Task: estimate the r²SCAN result for B₄LaNi₃O₁₂ (#155).
Answer: largest spin moment on one atom 1.280 μB

Task: estimate the PBEsol+U result for C₂FeMnO₆ (#148).
Answer: largest spin moment on one atom 4.657 μB

Q: What does PBE give for Ge₂Ni₄Y (#136)?
A: The largest spin moment on one atom is 0.000 μB.

Task: estimate the PBEsol result for a sheet of VMoO5 (+1% uniaxial strain in its plane, at right angles to a shortest lattice vector) (remark: doubtful).
Answer: largest spin moment on one atom 0.336 μB

Task: estimate the MS2 result for a sheet of MnI2 (+2% uniaxial strain along a shortest lattice vector).
Answer: largest spin moment on one atom 4.430 μB

Task: estimate the r²SCAN result for Fe₂HfO₆Sr (#146).
Answer: largest spin moment on one atom 3.976 μB

In experiments on NiWO4 (P2/c), the ordered moment is 2.25 μB (single crystal, for Ni, single-crystal neutron diffraction).
Task: estimate the r²SCAN result for monoclinic nickel tungstate.
Answer: largest spin moment on one atom 1.648 μB

Q: What does PBE+U give for cobalt chromite spinel?
A: The largest spin moment on one atom is 2.964 μB.

Q: What does PBEsol give for AlFeLa₂O₆ (#148) (-1.5% [0001] uniaxial strain) (remark: doubtful)?
A: The largest spin moment on one atom is 2.035 μB and the energy relative to the unstrained cell is 48.10 meV/atom.

Q: What does PBE+U+D3(BJ) give for CuNa₂O₆Si₂ (#14) (at the lattice parameters of Na₂CuC₂O₆)?
A: The largest spin moment on one atom is 0.637 μB.

Measurements on unstrained NaCrS2 (R-3m) find an ordered moment of 2.48 μB (for Cr, powder neutron diffraction).
Task: estimate the PBEsol result for O3-type sodium chromium disulfide (-3% (0001) biaxial strain, out-of-plane dimension fixed).
Answer: largest spin moment on one atom 2.838 μB, energy relative to the unstrained cell 19.20 meV/atom and mean in-plane stress, positive in tension -6.064 GPa

Task: estimate the PBE result for cubic rubidium manganese fluoride (+1.6% biaxial strain parallel to (001)).
Answer: largest spin moment on one atom 4.414 μB, energy relative to the unstrained cell 1.954 meV/atom and mean in-plane stress, positive in tension 1.610 GPa

Task: estimate the PBE result for a 2D form of cobalt chloride (CoCl₂).
Answer: largest spin moment on one atom 2.511 μB

Q: What does r²SCAN give for CoCsF₉Zn₃ (#188)?
A: The largest spin moment on one atom is 2.770 μB.

Q: What does PBE+U give for KCoHf2F11 (C2/m)?
A: The largest spin moment on one atom is 2.830 μB.

Q: What does r²SCAN give for CaCo₃Mn₄O₁₂ (#204)?
A: The largest spin moment on one atom is 3.470 μB.